tetragonal AuCsBr₃ perovskite in No. 139 / revPBE / E_form: -0.91 eV per atom
SrLiBO₃ in No. 14 / vdW-DF-cx / E_form: -2.74 eV per atom
Heusler AlVMn₂ in No. 225 / MS2 / E_form: -0.38 eV per atom
cubic perovskite cesium lead chloride / B3LYP / E_form: -1.70 eV per atom
CdCl2 in R-3m / HSEsol / E_form: -1.25 eV per atom [expt.: formation enthalpy = -385 kJ/mol]
Ag₂NbS₈P₂ in No. 62 / HSE06+D3 / E_form: -0.47 eV per atom
stage-1 rubidium graphite / vdW-DF3-opt2 / E_form: -0.05 eV per atom [expt.: formation enthalpy = -47.8 kJ/mol]
chalcopyrite magnesium silicon phosphide / MS2 / E_form: -0.51 eV per atom
Tl-2212 (Tl-2212) / r2SCAN+D3 / E_form: -1.75 eV per atom
strontium thiogallate in No. 70 / SCAN / E_form: -1.34 eV per atom
ETO in No. 221 / r2SCAN0 / E_form: -3.48 eV per atom
B2 RuGa in Pm-3m / B3LYP / E_form: -0.31 eV per atom [expt.: formation enthalpy = -70.8 kJ/mol (give or take 0.024, by direct synthesis calorimetry)]
TiRh3 in Pm-3m / HSEsol / E_form: -0.80 eV per atom
chromium diantimonide in No. 58 / rev-vdW-DF2 / E_form: 0.08 eV per atom
Ag₃Ba₄Ge₂₀ in No. 223 / B3LYP / E_form: -0.24 eV per atom
TlInP2Se6 in P-1 / vdW-DF-cx / E_form: -0.25 eV per atom
AuCl3 in P21/c / PET-OMATPES (a learned potential that was trained on r2SCAN), at its own relaxed structure and not DFT's / E_form: -0.41 eV per atom [expt.: formation enthalpy = -117.6 kJ/mol (298.15 K)]
Cu₂Y in No. 74 / r2SCAN0 / E_form: -0.20 eV per atom
InSmBa₂Te₅ in No. 36 / HSE06+D3 / E_form: -1.56 eV per atom
CaC2-type lanthanum dicarbide / LAK / E_form: -0.25 eV per atom [expt.: formation enthalpy = -17 kcal/mol (298 K)]
hafnium indium carbide MAX phase / B3LYP / E_form: -0.74 eV per atom
tetragonal perovskite PTO / r2SCANh / E_form: -2.55 eV per atom [expt.: formation enthalpy = -1194 kJ/mol (298 K, Kubaschewski's thermochemical tables)]
L12 Pd3Sn in Pm-3m / LAK / E_form: -0.39 eV per atom
B2 RuSc / r2SCAN meta-GGA / E_form: -0.56 eV per atom [expt.: formation enthalpy = -0.461 eV per atom (give or take 0.023, by direct synthesis calorimetry)]